β-Sn; DFT-LDA; average volume per atom: 26.7 Å³ per atom [experimental value: volume = 27.06 Å³/atom (298 K, diffraction)]
LaYCu2 (space group Amm2, orthorhombic); SevenNet-0 (machine-learned potential); formation enthalpy: -0.22 eV atom⁻¹
NbPdAl (space group I4mm, tetragonal); rMGGAC; calculated bandgap: 0.00 eV
TaTiMo10 (space group C2/m); MACE-MPA-0 (machine-learned potential); bulk modulus B0: 292 GPa
Co2FeGa (space group P4/mmm, tetragonal); r2SCAN+rVV10 (remark: doubtful: it includes the strain energy of another functional's geometry); formation enthalpy: -0.24 eV atom⁻¹ [experimental value: Co2FeGa (Fm-3m): formation enthalpy = -103.2 kJ/mol (powder, 298 K, high-temperature direct synthesis calorimetry)]
Pb3GeSSe3 (space group Cm), on the lattice of Pb3SnSSe3; RS-DDH+SOC; calculated bandgap: 0.68 eV
CrMo (space group Fd-3m, cubic); DFT (PBEsol) (remark: without LO-TO splitting); highest phonon wavenumber at q = 0 (without LO–TO splitting): 249 cm-1
Ca3LaPd2Zn4 (space group C2, monoclinic); SG4; electronic density of states near the Fermi level (within about 0.4 eV): 0.552 states/eV per atom; ΔH_mix relative to Ca2PdZn2 (Immm) and La2PdZn2 (Immm): 5.415 meV atom⁻¹
Ag2CaSnS4 (space group I-42m, tetragonal); DFT (PBEsol); Voigt–Reuss–Hill shear modulus: 8.35 GPa; aggregate Young's modulus Y (VRH): 23.80 GPa; elastic stiffness constant C11: 70.97 GPa; elastic stiffness constant C12: 65.64 GPa; elastic stiffness constant C13: 49.54 GPa
Sr3CaS4 (space group Cmmm, orthorhombic); HSE06 hybrid DFT (remark: doubtful: it includes the strain energy of another functional's geometry); formation enthalpy: -2.32 eV atom⁻¹
TiFeNiSi2 (space group I-4m2, tetragonal); DFT-LDA (remark: doubtful: it includes the strain energy of another functional's geometry); formation enthalpy: -0.63 eV atom⁻¹
Ti4MoCu3 (space group P4mm, tetragonal); DFT-LDA (remark: doubtful: it includes the strain energy of another functional's geometry); formation enthalpy: 0.01 eV atom⁻¹
ZrNbGe2Sb2 (space group P4mm, tetragonal), -1% biaxial strain parallel to (001); DFT-LDA; electronic density of states near the Fermi level (within about 0.2 eV): 0.280 states/eV per atom; E(ε) − E(0): 3.194 meV atom⁻¹; ⟨σ∥⟩ (tension positive): -2.651 GPa
V3Mo5 (space group P4/mmm, tetragonal), under 12 GPa pressure; DFT (PBEsol) (remark: without LO-TO splitting); highest phonon wavenumber at q = 0 (without LO–TO splitting): 329 cm-1
AgBSe2 (space group I-42d); DFT (PBEsol); calculated bandgap: 1.63 eV
TaIrRhZn (space group I-4m2), +0.75% uniaxial strain along [001]; LAK; electronic density of states near the Fermi level (within about 0.2 eV): 0.271 states/eV per atom; ⟨vF⟩: 7.477 10⁵ m/s; E(ε) − E(0): 0.508 meV atom⁻¹; uniaxial tensile stress (negative in compression): 1.369 GPa